Relaxed structures from a DFT study of Zr on Ca's site in CaF2 (Fm-3m)

They can include metastable forms and reference structures, such as a clean host or a free molecule. Learned potentials proposed many of the starting structures, and made any amorphous part.

A periodic cell (Ca19F40Zr, charge -2), relaxed in r2SCAN with forces of up to 0.15 eV/Å left:
60
Lattice="-2.7192 5.4383 8.1575 8.1575 5.4383 2.7192 -8.1575 5.4383 -2.7192" pbc="T T T"
F -6.802 6.889 -1.46
Ca -5.585 5.439 -0.07
Ca -2.775 2.733 -0.029
Ca -0.008 5.44 0.035
Ca -2.774 8.145 -0.029
Zr -0.301 10.88 0.289
F -1.284 1.794 1.282
F -1.282 9.084 1.28
F 1.354 9.428 1.259
F -4.113 4.099 1.352
F 1.383 4.105 1.382
F -1.379 4.18 1.379
F -1.38 6.698 1.379
F -6.747 6.848 1.403
F -4.113 6.779 1.352
F 1.383 6.773 1.383
F -4.097 9.455 1.406
Ca -2.441 10.877 2.459
Ca -2.744 5.439 2.712
Ca 0.044 2.729 2.758
Ca 2.809 5.44 2.761
Ca 0.044 8.149 2.758
Ca -5.411 8.162 2.765
F -9.5 9.463 4.041
F -1.363 4.094 4.074
F 1.38 4.102 4.115
F -4.081 6.789 4.108
F -1.362 6.784 4.074
F 1.38 6.777 4.115
F 4.061 6.861 4.126
F -6.796 9.519 4.082
F -4.087 9.503 4.11
F -1.372 9.463 4.106
F 1.411 9.468 4.122
F -4.087 12.252 4.109
F -1.372 12.293 4.107
Ca -2.711 8.176 5.436
Ca -5.422 10.877 5.424
Ca -0.001 10.877 5.36
Ca -2.712 13.579 5.438
Ca -0.041 5.439 5.47
Ca 2.746 8.154 5.484
F 1.362 6.797 6.801
F -4.003 6.887 6.797
F -1.342 6.854 6.758
F -6.839 9.535 6.771
F -4.093 9.54 6.808
F 1.366 9.534 6.798
F 4.076 9.527 6.827
F -1.365 9.551 6.796
F -6.839 12.22 6.771
F -4.093 12.214 6.808
F -1.364 12.204 6.795
F 1.367 12.22 6.799
Ca -0.02 8.172 8.107
Ca -0.02 13.582 8.107
Ca 2.772 10.877 8.298
F 4.153 9.432 9.517
F 1.318 9.475 9.469
F 1.318 12.281 9.469

A periodic cell (Ca19F40Zr, charge -1, atomic moments summing to 1.1 μB), relaxed in r2SCAN with forces of up to 0.21 eV/Å left:
60
Lattice="-2.7192 5.4383 8.1575 8.1575 5.4383 2.7192 -8.1575 5.4383 -2.7192" pbc="T T T"
F -6.713 6.9 -1.429
Ca -2.757 2.76 -0.018
Ca -5.564 5.439 -0.02
Ca 0.012 5.439 0.018
Ca -2.757 8.119 -0.018
Zr -0.005 10.878 0.108
F -1.453 9.424 1.297
F 1.443 9.417 1.289
F -4.08 4.087 1.362
F -1.357 4.089 1.362
F 1.362 4.088 1.362
F -4.08 6.791 1.362
F -1.357 6.789 1.361
F 1.362 6.791 1.362
F -6.737 6.863 1.418
F -4.088 9.525 1.356
Ca -0.005 2.624 2.713
Ca -2.705 5.439 2.712
Ca 2.698 5.44 2.732
Ca -5.404 8.185 2.726
Ca -0.005 8.253 2.712
Ca -2.601 10.878 2.717
F 6.703 6.893 4.016
F -1.366 4.082 4.087
F 1.35 4.082 4.08
F -4.071 6.796 4.093
F -1.365 6.797 4.087
F 1.349 6.797 4.08
F 4.069 6.792 4.075
F -9.514 9.521 4.097
F -6.793 9.517 4.065
F -4.071 9.519 4.091
F -1.415 9.454 4.149
F 1.42 9.453 4.137
F -4.071 12.236 4.091
F -1.415 12.301 4.15
Ca 0.008 10.878 5.342
Ca -0.016 5.439 5.432
Ca 2.753 8.132 5.445
Ca -5.431 10.877 5.427
Ca -2.729 8.131 5.481
Ca -2.729 13.623 5.481
F -4.09 6.798 6.825
F -1.357 6.795 6.816
F 1.365 6.799 6.785
F -6.799 9.527 6.774
F -4.079 9.525 6.801
F -1.348 9.529 6.796
F 1.385 9.53 6.788
F 4.086 9.521 6.813
F -6.799 12.227 6.774
F -4.08 12.229 6.801
F -1.348 12.225 6.796
F 1.386 12.225 6.789
Ca 0.024 8.196 8.119
Ca 0.024 13.558 8.119
Ca 2.736 10.877 8.175
F 1.358 9.522 9.51
F 4.067 9.518 9.543
F 1.359 12.233 9.51

A periodic cell (Ca19F40Zr, charge -1, atomic moments summing to 0.7 μB), relaxed in r2SCAN with forces of up to 0.14 eV/Å left:
60
Lattice="-2.7192 5.4383 8.1575 8.1575 5.4383 2.7192 -8.1575 5.4383 -2.7192" pbc="T T T"
F -6.803 6.796 -1.387
F -4.092 6.778 -1.359
Ca -2.785 2.698 -0.038
Ca -5.467 5.279 -0.027
Ca -2.748 8.118 0.016
Zr 0.133 10.706 0.155
F -1.353 4.018 1.341
F 1.279 6.629 1.297
F -6.81 6.786 1.34
F -1.412 9.513 1.33
F 1.373 4.025 1.357
F 4.107 4.047 1.382
F -3.995 4.108 1.431
F -4.096 6.777 1.354
F -1.368 6.786 1.37
F -4.105 9.502 1.366
F 2.51 8.361 2.524
Ca 0.008 2.689 2.705
Ca -2.69 5.451 2.728
Ca 2.712 5.485 2.713
Ca -5.464 8.13 2.708
Ca 0.151 8.179 2.695
Ca -2.712 10.84 2.728
F 6.868 6.686 4.019
F -4.07 6.782 4.049
F -9.537 9.516 4.043
F -1.356 4.057 4.065
F 1.35 4.053 4.059
F 1.336 6.711 4.146
F -1.343 6.79 4.12
F 4.145 6.755 4.107
F -6.816 9.503 4.058
F -4.085 9.496 4.068
F -1.374 9.501 4.074
F -4.083 12.242 4.054
F -1.381 12.235 4.066
F 1.278 9.581 4.243
Ca 2.716 8.169 5.35
Ca -0.002 5.407 5.448
Ca -2.721 8.125 5.445
Ca -5.434 10.892 5.387
Ca -2.726 13.586 5.44
Ca -0.025 10.903 5.481
F -4.134 6.861 6.739
F -6.642 9.567 6.715
F 1.347 6.814 6.782
F -4.044 9.54 6.762
F -1.346 9.466 6.795
F 1.373 9.51 6.848
F 4.088 9.501 6.831
F -1.388 12.236 6.797
F 1.352 12.238 6.805
F -4.105 12.257 6.778
F -1.414 6.682 6.9
Ca -2.753 10.834 8.134
Ca 0.021 8.144 8.171
Ca 2.74 10.867 8.162
Ca -0.039 13.614 8.309
F 1.385 12.142 9.474
F 4.146 9.561 9.605

A periodic cell (Ca19F40Zr, charge -1, atomic moments summing to 1.7 μB), relaxed in r2SCAN with forces of up to 0.12 eV/Å left:
60
Lattice="-2.7192 5.4383 8.1575 8.1575 5.4383 2.7192 -8.1575 5.4383 -2.7192" pbc="T T T"
F -6.792 6.814 -1.354
F -4.085 6.776 -1.356
Ca -2.745 2.693 -0.027
Ca -5.461 5.31 -0.019
Ca -2.739 8.118 0.013
Zr 0.115 10.729 0.122
F -1.355 4.028 1.346
F 1.285 6.613 1.297
F 1.37 4.018 1.36
F -4.017 4.086 1.407
F 4.098 4.054 1.389
F -6.807 6.79 1.361
F -4.099 6.773 1.362
F -1.374 6.773 1.36
F -4.111 9.501 1.367
F -1.435 9.482 1.363
F 2.364 8.501 2.376
Ca 0.005 2.688 2.715
Ca -2.703 5.437 2.719
Ca 2.707 5.466 2.709
Ca -5.46 8.132 2.718
Ca 0.108 8.173 2.696
Ca -2.712 10.847 2.722
F -9.52 9.495 4.008
F -1.361 4.063 4.056
F 1.349 4.059 4.067
F 1.348 6.737 4.125
F 6.842 6.724 4.051
F -4.072 6.781 4.074
F -1.341 6.789 4.09
F 4.119 6.768 4.094
F -6.81 9.505 4.061
F -4.079 9.494 4.07
F -1.374 9.505 4.085
F -4.076 12.24 4.054
F -1.378 12.232 4.078
F 1.282 9.577 4.262
Ca 0.003 5.417 5.441
Ca -2.702 8.118 5.444
Ca 2.712 8.17 5.379
Ca -5.423 10.882 5.394
Ca -2.725 13.583 5.441
Ca -0.023 10.9 5.488
F -6.618 9.561 6.727
F -4.062 6.784 6.799
F 1.365 6.806 6.785
F -4.027 9.494 6.767
F -1.338 9.475 6.803
F 4.083 9.505 6.818
F -4.097 12.226 6.778
F -1.385 12.234 6.802
F 1.353 12.239 6.824
F -1.374 6.728 6.851
F 1.376 9.51 6.867
Ca -2.746 10.828 8.136
Ca 0.018 8.133 8.174
Ca 2.742 10.864 8.179
Ca -0.032 13.613 8.277
F 1.398 12.171 9.498
F 4.119 9.514 9.569

A periodic cell (Ca19F40Zr, charge -2), relaxed in r2SCAN with forces of up to 0.25 eV/Å left:
60
Lattice="-2.7192 5.4383 8.1575 8.1575 5.4383 2.7192 -8.1575 5.4383 -2.7192" pbc="T T T"
F -4.091 6.768 -1.36
F -6.821 6.879 -1.4
Ca -5.553 5.233 -0.103
Ca -2.787 2.689 -0.023
Ca -2.759 8.11 0.009
Zr 0.169 10.705 0.199
F -1.344 4.03 1.332
F 1.288 6.626 1.312
F -6.807 6.794 1.35
F -1.47 9.476 1.316
F 1.379 4.042 1.362
F 4.099 4.042 1.387
F -3.985 4.11 1.435
F -4.098 6.78 1.355
F -1.367 6.779 1.356
F -4.126 9.504 1.367
F 2.578 8.294 2.599
Ca 0 2.678 2.705
Ca -2.692 5.457 2.715
Ca 2.705 5.494 2.723
Ca -5.466 8.123 2.703
Ca 0.178 8.246 2.669
Ca -2.673 10.831 2.72
F -1.368 4.055 4.041
F 6.839 6.74 4.021
F -4.07 6.781 4.047
F -9.567 9.497 3.984
F -6.804 9.499 4.046
F 1.333 4.051 4.064
F 4.158 6.732 4.125
F -1.357 6.784 4.108
F -4.081 9.493 4.06
F -1.379 9.501 4.105
F -4.075 12.228 4.054
F -1.39 12.244 4.085
F 1.327 6.697 4.164
F 1.302 9.563 4.296
Ca 2.731 8.155 5.336
Ca -2.711 8.126 5.444
Ca -5.442 10.881 5.386
Ca -2.74 13.588 5.439
Ca -0.025 5.411 5.466
Ca -0.016 10.908 5.477
F -4.152 6.888 6.719
F -6.598 9.541 6.732
F 1.368 6.818 6.778
F -4.018 9.548 6.758
F -1.333 9.482 6.806
F 4.08 9.5 6.821
F -4.111 12.245 6.77
F -1.389 12.233 6.795
F 1.365 12.229 6.801
F -1.406 6.743 6.86
F 1.381 9.504 6.864
Ca -2.74 10.845 8.139
Ca 0.022 8.132 8.168
Ca 2.743 10.866 8.169
Ca -0.062 13.662 8.336
F 1.39 12.123 9.479
F 4.131 9.547 9.59

A periodic cell (Ca19F40Zr, charge -2, atomic moments summing to 1.3 μB), relaxed in r2SCAN with forces of up to 0.24 eV/Å left:
60
Lattice="-2.7192 5.4383 8.1575 8.1575 5.4383 2.7192 -8.1575 5.4383 -2.7192" pbc="T T T"
F -6.8 6.873 -1.366
Ca -5.516 5.245 -0.081
Ca -2.786 2.683 -0.026
Ca -2.744 8.122 0.012
Zr 0.16 10.686 0.175
F -1.348 4.028 1.327
F 1.287 6.618 1.312
F 1.375 4.047 1.361
F 4.092 4.04 1.386
F -3.98 4.111 1.436
F -6.814 6.79 1.352
F -4.093 6.792 1.358
F -1.369 6.772 1.353
F -4.134 9.507 1.368
F -1.484 9.479 1.36
Ca 0.181 8.23 2.647
F 2.588 8.289 2.608
Ca 0.001 2.687 2.701
Ca -2.692 5.459 2.715
Ca 2.707 5.496 2.721
Ca -5.47 8.126 2.706
Ca -2.692 10.835 2.73
F -1.369 4.059 4.034
F 6.837 6.73 4.044
F -4.072 6.781 4.048
F -9.534 9.496 3.965
F 1.333 4.052 4.063
F 4.154 6.735 4.127
F -1.356 6.787 4.101
F -6.804 9.506 4.053
F -4.081 9.49 4.064
F -1.372 9.508 4.104
F -4.078 12.235 4.057
F -1.385 12.242 4.085
F 1.325 6.701 4.159
F 1.292 9.574 4.272
Ca 2.724 8.161 5.329
Ca -2.709 8.122 5.446
Ca -5.437 10.882 5.389
Ca -2.736 13.592 5.446
Ca -0.018 5.415 5.454
Ca -0.017 10.907 5.486
F -4.146 6.877 6.723
F -6.608 9.545 6.726
F -1.388 6.741 6.847
F 1.369 6.817 6.782
F -4.021 9.543 6.757
F -1.336 9.481 6.807
F 4.079 9.499 6.814
F -6.801 12.208 6.796
F -4.108 12.24 6.77
F -1.389 12.228 6.796
F 1.361 12.232 6.803
F 1.377 9.503 6.859
Ca -2.743 10.845 8.138
Ca 0.015 8.131 8.173
Ca 2.74 10.866 8.166
Ca -0.086 13.662 8.345
F 1.388 12.125 9.475
F 4.109 9.535 9.562

A periodic cell (Ca38F78Zr, charge -2, atomic moments summing to 1.2 μB), relaxed in r2SCAN:
117
Lattice="-8.1575 5.4383 8.1575 -8.1575 -8.1575 5.4383 8.1575 5.4383 8.1575" pbc="T T T"
F -1.473 -1.353 1.356
Ca -2.702 -0.01 2.727
F -4.087 -4.07 4.078
F -4.091 -1.354 4.086
F -1.383 -1.353 4.084
F -4.087 1.367 4.067
F -1.391 1.385 4.097
F 1.353 1.368 4.094
Ca -2.702 -2.725 5.42
Ca 2.726 2.688 5.425
Ca -5.436 -5.457 5.453
Ca -5.436 0.024 5.456
Ca -0.023 0.018 5.451
Ca -2.752 2.725 5.464
F -6.807 -6.687 6.797
F -4.077 -4.071 6.799
F -6.799 -4.044 6.801
F -6.803 -1.356 6.787
F -4.081 -1.373 6.789
F -1.36 -1.37 6.793
F -4.075 1.35 6.78
F -6.805 1.354 6.775
F -1.364 1.374 6.812
F 1.358 1.358 6.818
F -4.072 4.092 6.781
F -1.346 4.078 6.793
F 1.368 4.058 6.796
F 4.093 4.06 6.795
Ca -8.181 -0.013 8.134
Ca -2.718 -0.01 8.143
Ca -8.15 -5.463 8.168
Ca -5.44 -2.718 8.164
Ca -0.006 2.715 8.178
Ca -5.527 2.8 8.34
Zr -7.964 5.243 8.356
F -9.527 -4.078 9.52
F -6.798 -4.1 9.522
F -4.082 -4.077 9.519
F -9.527 -1.373 9.508
F -6.799 -1.419 9.511
F -4.077 -1.38 9.518
F -1.351 -1.372 9.486
F -6.864 1.174 9.456
F -9.537 1.35 9.507
F -4.002 1.276 9.466
F -1.345 1.351 9.529
F 1.364 1.353 9.527
F -3.903 4.139 9.456
F -1.308 4.077 9.515
F 1.368 4.074 9.521
F 4.044 4.073 9.521
Ca -7.979 2.802 10.792
F -5.558 2.833 10.762
Ca -5.526 5.254 10.793
Ca -8.147 -2.724 10.868
Ca -2.71 -2.708 10.895
Ca -10.852 0.027 10.872
Ca -0.018 -0.014 10.902
Ca -5.444 0.088 10.87
Ca -2.819 2.718 10.872
Ca 2.719 2.716 10.881
Ca -0.006 5.427 10.877
F -9.51 -1.36 12.214
F -6.809 -1.391 12.236
F -4.112 -1.38 12.238
F -12.227 -1.326 12.215
F -1.43 -1.294 12.167
F 1.365 1.347 12.241
F -1.348 1.39 12.245
F -1.342 4.086 12.235
F 1.366 4.076 12.237
F -4.071 6.809 12.248
F -1.348 6.799 12.231
F 1.36 6.794 12.223
F -6.846 1.267 12.311
F -4.016 1.288 12.293
F -9.536 1.352 12.252
F -4.001 4.12 12.315
F -6.863 4.132 12.422
Ca -5.442 2.714 13.492
Ca -10.869 -2.697 13.574
Ca -5.434 -2.724 13.584
Ca -8.177 -0.007 13.598
Ca -2.69 -0.038 13.599
Ca -0.004 2.714 13.59
Ca -2.726 5.449 13.593
Ca 0.008 8.16 13.615
F 1.35 9.528 14.847
F -1.313 -1.409 14.936
F -1.374 4.056 14.941
F -1.379 6.795 14.938
F -9.514 -1.362 14.962
F -6.792 -1.371 14.953
F -4.066 -1.37 14.961
F -12.226 -1.339 14.95
F -1.358 1.337 14.968
F -9.525 1.352 14.978
F -6.799 1.352 14.958
F -4.076 1.351 14.958
F -6.8 4.073 15.022
F -4.086 4.069 14.973
F -4.085 6.787 14.974
F -1.32 9.55 14.997
Ca -10.899 -0.019 16.325
Ca -5.438 0.006 16.302
Ca -8.146 2.71 16.318
Ca -2.735 2.708 16.308
Ca -5.442 5.42 16.322
Ca -2.7 8.157 16.325
F -6.793 1.353 17.645
F -9.525 1.351 17.695
F -4.084 1.362 17.672
F -6.795 4.078 17.719
F -4.072 4.079 17.678
F -4.088 6.796 17.682
Ca -5.438 2.717 19.062
F -6.83 4.042 20.445

A periodic cell (Ca38F78Zr, charge -1, atomic moments summing to 1.7 μB), relaxed in r2SCAN:
117
Lattice="-8.1575 5.4383 8.1575 -8.1575 -8.1575 5.4383 8.1575 5.4383 8.1575" pbc="T T T"
F -1.419 -1.36 1.361
Ca -2.707 -0.006 2.731
F -4.074 -4.071 4.076
F -4.089 -1.353 4.082
F -1.381 -1.353 4.08
F -4.084 1.364 4.075
F -1.384 1.379 4.093
F 1.357 1.365 4.083
Ca -5.425 -5.447 5.445
Ca -2.706 -2.715 5.427
Ca -5.443 0.012 5.447
Ca 2.722 2.695 5.426
Ca -0.026 0.025 5.461
Ca -2.74 2.729 5.455
F -6.797 4.08 6.736
F -6.796 -6.73 6.803
F -6.796 -4.065 6.798
F -4.074 -4.069 6.796
F -6.807 -1.367 6.784
F -4.079 -1.358 6.79
F -1.362 -1.361 6.808
F -6.803 1.359 6.771
F -4.09 1.364 6.801
F -1.374 1.375 6.816
F 1.358 1.359 6.813
F -4.076 4.087 6.776
F -1.345 4.085 6.791
F 1.376 4.066 6.795
F 4.104 4.063 6.794
Ca -8.185 -0.024 8.123
Ca -8.154 -5.456 8.173
Ca -5.431 -2.722 8.159
Ca -2.722 -0.006 8.16
Ca 0.006 2.718 8.17
Ca -5.477 2.753 8.272
Zr -8.013 5.298 8.301
F -6.877 1.18 9.439
F -3.906 4.157 9.438
F -9.522 -4.076 9.516
F -6.793 -4.101 9.516
F -4.073 -4.086 9.521
F -9.526 -1.371 9.502
F -6.797 -1.423 9.505
F -4.074 -1.377 9.522
F -1.355 -1.366 9.52
F -4.031 1.309 9.485
F -9.538 1.358 9.507
F -1.346 1.354 9.53
F 1.36 1.351 9.529
F -1.297 4.082 9.507
F 1.386 4.077 9.514
F 4.076 4.076 9.515
F -5.777 3.053 10.536
Ca -8.04 2.753 10.841
Ca -5.477 5.319 10.836
Ca -8.143 -2.727 10.866
Ca -2.703 -2.717 10.894
Ca -10.858 0.021 10.864
Ca -5.453 0.05 10.858
Ca -0.011 -0.018 10.904
Ca -2.777 2.732 10.857
Ca 2.722 2.719 10.879
Ca 0.006 5.431 10.871
F -6.792 -1.379 12.231
F -4.08 -1.368 12.231
F -1.355 -1.371 12.247
F -12.226 -1.331 12.214
F -9.498 -1.344 12.213
F 1.367 1.339 12.239
F -9.512 1.37 12.236
F -1.361 1.362 12.236
F -1.349 4.076 12.221
F 1.361 4.069 12.231
F -4.084 6.788 12.228
F -1.354 6.795 12.227
F 1.36 6.796 12.22
F -6.823 1.304 12.281
F -4.06 1.331 12.25
F -4.034 4.099 12.278
F -6.875 4.145 12.415
Ca -5.454 2.726 13.538
Ca -10.855 -2.69 13.565
Ca -5.426 -2.722 13.584
Ca -8.154 0.003 13.597
Ca -2.7 -0.022 13.588
Ca -0.005 2.707 13.583
Ca -2.727 5.435 13.583
Ca 0.008 8.147 13.605
F -6.784 -1.366 14.944
F -1.306 -1.415 14.935
F -12.23 -1.336 14.947
F -4.078 1.354 14.943
F -1.378 4.05 14.93
F -1.38 6.792 14.933
F -9.506 -1.354 14.952
F -4.054 -1.365 14.958
F -1.357 1.328 14.962
F -9.52 1.357 14.968
F -6.798 1.361 14.963
F -6.805 4.076 15.032
F -4.092 4.073 14.963
F -4.083 6.788 14.96
F -1.304 9.539 15.006
Ca -10.889 -0.013 16.317
Ca -5.436 0.002 16.299
Ca -8.153 2.713 16.327
Ca -2.732 2.707 16.303
Ca -5.442 5.427 16.325
Ca -2.704 8.149 16.317
F -9.518 1.35 17.7
F -6.79 1.354 17.663
F -4.085 1.361 17.665
F -6.796 4.076 17.729
F -4.074 4.077 17.671
F -4.087 6.801 17.675
Ca -5.428 2.719 19.053
F -6.819 4.029 20.457

A periodic cell (Ca19F40Zr, charge -1, net moment 3 μB), relaxed in HSE06 with forces of up to 0.14 eV/Å left:
60
Lattice="-2.7192 5.4383 8.1575 8.1575 5.4383 2.7192 -8.1575 5.4383 -2.7192" pbc="T T T"
F -6.798 6.808 -1.359
F -4.081 6.785 -1.35
Ca -2.752 2.697 -0.029
Ca -5.474 5.301 -0.034
Ca -2.736 8.123 0.017
Zr 0.126 10.723 0.13
F -1.353 4.027 1.344
F 1.276 6.605 1.289
F 1.372 4.011 1.36
F -4.019 4.094 1.411
F 4.099 4.053 1.392
F -6.806 6.796 1.364
F -4.099 6.77 1.361
F -1.383 6.768 1.364
F -4.113 9.502 1.367
F -1.429 9.488 1.358
F 2.359 8.506 2.371
Ca 0.011 2.682 2.712
Ca -2.703 5.434 2.724
Ca 2.703 5.471 2.707
Ca -5.46 8.135 2.712
Ca 0.12 8.184 2.687
Ca -2.707 10.847 2.717
F 6.847 6.725 4.048
F -9.527 9.497 4.013
F -1.359 4.061 4.055
F 1.344 4.059 4.067
F 1.338 6.734 4.129
F -4.073 6.783 4.075
F -1.342 6.79 4.094
F 4.118 6.769 4.09
F -6.805 9.504 4.057
F -4.082 9.498 4.068
F -1.381 9.502 4.085
F -4.073 12.235 4.057
F -1.376 12.233 4.078
F 1.28 9.583 4.271
Ca -2.706 8.123 5.444
Ca 2.711 8.168 5.378
Ca -5.426 10.885 5.397
Ca -2.724 13.582 5.445
Ca 0.001 5.411 5.452
Ca -0.018 10.895 5.48
F -6.61 9.569 6.718
F -1.377 6.73 6.849
F -4.064 6.782 6.797
F 1.364 6.805 6.789
F -4.018 9.495 6.77
F -1.334 9.472 6.801
F 4.084 9.504 6.825
F -4.096 12.224 6.781
F -1.379 12.226 6.792
F 1.353 12.24 6.821
F 1.375 9.509 6.875
Ca -2.741 10.829 8.138
Ca 0.02 8.126 8.18
Ca 2.739 10.86 8.178
Ca -0.042 13.622 8.287
F 1.402 12.169 9.491
F 4.122 9.519 9.57

A periodic cell (Ca19F40Zr, charge -2, net moment 2 μB), relaxed in HSE06 with forces of up to 0.12 eV/Å left:
60
Lattice="-2.7192 5.4383 8.1575 8.1575 5.4383 2.7192 -8.1575 5.4383 -2.7192" pbc="T T T"
F -4.077 6.779 -1.359
F -6.804 6.871 -1.375
Ca -5.524 5.236 -0.088
Ca -2.792 2.684 -0.03
Ca -2.746 8.123 0.018
Zr 0.168 10.683 0.18
F -1.34 4.025 1.322
F 1.28 6.618 1.304
F 1.378 4.045 1.359
F 4.095 4.039 1.392
F -3.976 4.115 1.444
F -6.817 6.797 1.357
F -4.091 6.799 1.363
F -1.383 6.761 1.353
F -4.142 9.51 1.367
F -1.487 9.488 1.353
Ca 0.184 8.238 2.641
F 2.59 8.285 2.612
Ca 0.008 2.681 2.696
Ca -2.695 5.456 2.716
Ca 2.701 5.509 2.718
Ca -5.472 8.129 2.7
Ca -2.686 10.835 2.729
F -1.369 4.06 4.027
F 6.845 6.728 4.042
F -4.074 6.781 4.049
F -9.545 9.503 3.959
F -6.799 9.513 4.045
F 1.328 4.05 4.061
F 4.16 6.732 4.129
F -1.37 6.781 4.11
F -4.084 9.494 4.063
F -1.383 9.509 4.106
F -4.076 12.229 4.063
F -1.382 12.242 4.082
F 1.318 6.698 4.164
F 1.291 9.575 4.281
Ca 2.724 8.16 5.326
Ca -2.713 8.125 5.447
Ca -5.44 10.885 5.394
Ca -2.734 13.589 5.449
Ca -0.017 5.413 5.458
Ca -0.013 10.901 5.477
F -4.141 6.874 6.723
F -6.601 9.546 6.721
F -1.387 6.741 6.847
F 1.369 6.815 6.789
F -4.009 9.544 6.758
F -1.33 9.476 6.808
F 4.081 9.5 6.827
F -4.106 12.241 6.773
F -1.388 12.216 6.784
F 1.364 12.227 6.79
F 1.377 9.507 6.871
Ca -2.739 10.846 8.138
Ca 0.022 8.126 8.18
Ca 2.739 10.868 8.166
Ca -0.094 13.668 8.348
F 1.396 12.12 9.47
F 4.11 9.536 9.565

A periodic cell (Ca19F40Zr, charge -1, net moment 1 μB), relaxed in HSE06 with forces of up to 0.18 eV/Å left:
60
Lattice="-2.7192 5.4383 8.1575 8.1575 5.4383 2.7192 -8.1575 5.4383 -2.7192" pbc="T T T"
F -6.822 6.783 -1.407
F -4.098 6.782 -1.359
Ca -2.785 2.705 -0.041
Ca -5.483 5.255 -0.038
Ca -2.755 8.114 0.021
Zr 0.122 10.715 0.145
F -1.345 4.014 1.341
F 1.273 6.615 1.295
F -6.816 6.791 1.337
F -1.393 9.534 1.308
F 1.383 4.014 1.357
F 4.116 4.045 1.383
F -3.993 4.106 1.442
F -4.097 6.777 1.355
F -1.378 6.786 1.372
F -4.097 9.5 1.37
F 2.516 8.351 2.534
Ca 0.015 2.688 2.704
Ca -2.693 5.45 2.73
Ca 2.716 5.487 2.714
Ca -5.47 8.127 2.702
Ca 0.173 8.187 2.689
Ca -2.71 10.838 2.729
F 6.878 6.676 4.007
F -4.071 6.785 4.047
F -1.356 4.057 4.066
F 1.348 4.051 4.058
F -1.347 6.788 4.128
F 4.158 6.754 4.109
F -9.56 9.533 4.051
F -6.82 9.51 4.052
F -4.091 9.499 4.063
F -1.381 9.504 4.065
F -4.078 12.236 4.061
F -1.383 12.239 4.059
F 1.338 6.705 4.152
F 1.276 9.579 4.261
Ca -0.001 5.404 5.446
Ca -2.724 8.134 5.435
Ca 2.72 8.164 5.355
Ca -5.435 10.894 5.392
Ca -2.728 13.586 5.442
Ca -0.024 10.902 5.477
F -4.138 6.871 6.727
F -6.627 9.568 6.713
F 1.342 6.81 6.789
F -4.027 9.543 6.763
F -1.339 9.457 6.792
F 4.087 9.503 6.847
F -1.394 12.232 6.786
F 1.35 12.238 6.797
F -4.107 12.261 6.782
F -1.422 6.674 6.908
F 1.375 9.513 6.858
Ca -2.746 10.832 8.136
Ca 0.03 8.145 8.176
Ca 2.733 10.879 8.156
Ca -0.054 13.622 8.329
F 1.392 12.139 9.476
F 4.144 9.576 9.616

A periodic cell (Ca19F40Zr, charge -1, net moment 3 μB), relaxed in DD-RSH-CAM:
60
Lattice="-2.7192 5.4383 8.1575 8.1575 5.4383 2.7192 -8.1575 5.4383 -2.7192" pbc="T T T"
F -6.794 6.823 -1.355
F -4.078 6.786 -1.352
Ca -2.751 2.7 -0.024
Ca -5.455 5.306 -0.016
Ca -2.735 8.126 0.018
Zr 0.09 10.761 0.093
F -1.353 4.033 1.342
F 1.281 6.609 1.293
F 1.371 4.018 1.361
F -4.023 4.089 1.414
F 4.096 4.054 1.392
F -6.806 6.795 1.368
F -4.092 6.773 1.366
F -1.381 6.766 1.363
F -4.115 9.501 1.37
F -1.444 9.488 1.36
F 2.357 8.508 2.368
Ca 0.013 2.684 2.71
Ca -2.702 5.434 2.724
Ca 2.704 5.464 2.712
Ca -5.458 8.134 2.714
Ca 0.116 8.165 2.705
Ca -2.708 10.847 2.717
F -1.359 4.061 4.049
F -9.525 9.495 3.999
F 1.344 4.057 4.07
F 1.342 6.733 4.131
F 6.832 6.739 4.057
F -4.071 6.781 4.076
F -1.345 6.783 4.097
F 4.111 6.771 4.088
F -6.8 9.506 4.059
F -4.082 9.498 4.068
F -1.378 9.502 4.085
F -4.071 12.232 4.06
F -1.371 12.23 4.077
F 1.286 9.577 4.27
Ca -2.706 8.128 5.441
Ca 2.712 8.161 5.388
Ca -5.419 10.885 5.402
Ca -2.718 13.581 5.442
Ca -0.001 5.406 5.452
Ca -0.018 10.892 5.481
F -6.614 9.565 6.72
F -1.371 6.744 6.835
F -4.076 6.79 6.787
F 1.364 6.798 6.794
F -4.017 9.495 6.773
F -1.335 9.477 6.801
F 4.086 9.504 6.821
F -4.09 12.224 6.782
F -1.377 12.221 6.793
F 1.358 12.233 6.818
F 1.374 9.506 6.874
Ca -2.74 10.827 8.138
Ca 0.017 8.128 8.181
Ca 2.736 10.855 8.173
Ca -0.023 13.603 8.283
F 1.401 12.167 9.497
F 4.109 9.512 9.553
